Formula	Symmetry	Case	lab value	Theory	Remark	Enthalpy of formation [eV/atom]
Hf4S5Te3	Cm	-	-	PET-OMat-S (machine-learned potential)	-	-1.27
Ga8P5As3	Pm	-	-	DFT-PBEsol	doubtful: it includes the strain energy of another functional's geometry	-0.34
Co3 Ge1 Ru1 Si1	Pm	-	-	revPBE	doubtful: it includes the strain energy of another functional's geometry	-0.18
potassium rubidium sodium telluride (K$_3$RbNa$_4$Te$_4$)	P$\bar{4}$3m	-	-	PET-OMat-S (machine-learned potential)	-	-0.94
palmierite-type Sr$_3$V$_2$O$_8$	-	-	-	WC	-	-3.04
Hf3WO8	Pmmm	-	-	DFT-PBEsol	-	-3.06
MnCo2NiAl4	Cmmm	Cmmm order with 71% unlike pairs	-	revPBE	doubtful: it includes the strain energy of another functional's geometry	-0.46
C4 Si3 Sn1	P3m1	-	-	DFT-PBE	-	0.12
O3 P4 S3	C2	-	-	MACE-MPA-0+D3(BJ) (machine-learned potential)	-	-0.86
C1 N1 Nb1 Ti1	R3m	-	-	DFT-PBE	doubtful: it includes the strain energy of another functional's geometry	-1.10
intermetallic Ag$_2$In	P6$_3$/mmc	-	-	vdW-DF	doubtful: it includes the strain energy of another functional's geometry	0.10
intermetallic TiCo$_2$Al	P4/mmm	-	TiCo2Al (Fm-3m): formation enthalpy -220 kJ/mol (powder, 298 K, high-temperature direct synthesis calorimetry)	SevenNet-l3i5 (machine-learned potential)	-	-0.58
C1 Mn3 Si1	I4/mcm	-	-	DFT-PBE	-	-0.24
YTaO4	P-4m2	-	YTaO4 (M' monoclinic, P2/c): formation enthalpy -2067 kJ/mol (powder, 298 K, oxide melt solution calorimetry with literature oxide enthalpies)	DFT-PBE	doubtful: it includes the strain energy of another functional's geometry	-3.07
indium aluminum arsenide (In$_3$AlAs$_4$)	P3m1	-	-	MACE-MPA-0+D3(BJ) (machine-learned potential)	-	-0.22
Al2GaInSb4	P1	P1 chemical order, 50% hetero-pairs	-	PET-OMAD-S+D3(BJ) (machine-learned potential)	-	-0.02
Ge1 Si3 W2	Cmmm	-	-	DFT-r2SCAN	-	-0.18
Zr3S2Se2Te2	C2/m	-	-	r2SCAN+rVV10	doubtful: it includes the strain energy of another functional's geometry	-1.48
Ge1 O8 Si2 Sn1	P2/m	-	-	DFT-PBEsol	-	-2.16
tin tungsten telluride (SnWTe$_4$)	P2/m	-	-	WC	doubtful: it includes the strain energy of another functional's geometry	0.05
SnBiAuTe4	-	sheet	-	MACE-MPA-0 (machine-learned potential)	-	-0.16
C1 N2 Ta1 W2	Amm2	-	-	DFT (LDA)	-	-0.87
hafnium tantalum titanium oxide (Hf$_2$TaTiO$_8$)	Pmm2	-	-	DFT (LDA)	-	-3.55
Si2C3	R3m	-	-	DFT (LDA)	-	0.42
FeCoNi	Imm2	-	-	DFT-PBEsol	-	0.02
bixbyite-type Al$_2$O$_3$	-	-	Al2O3 (α, R-3c): formation enthalpy -1675.7 kJ/mol	DFT (LDA)	doubtful: it includes the strain energy of another functional's geometry	-3.44
tungsten phosphide (WP$_2$)	I4/mmm	-	-	r2SCAN+D3(BJ)	-	0.03
BaYCu2O5	P4/mmm	-	-	DFT-PBEsol	doubtful: it includes the strain energy of another functional's geometry	-1.93
gallium aluminum nitride (GaAlN$_2$)	P3m1	-	-	PET-OMAD-S (machine-learned potential)	-	-1.05
γ-Ge3N4	Fd-3m	-	Ge3N4 (phase not stated): formation enthalpy -15.1 kcal/mol (298 K)	DFT-PBEsol	-	-0.14
Ge4 Se1 Te3	C2/m	-	-	SCAN	doubtful: it includes the strain energy of another functional's geometry	-0.06
niobium cobalt silicide (NbCoSi)	P$\bar{6}$2m	-	-	rSCAN	doubtful: it includes the strain energy of another functional's geometry	-0.58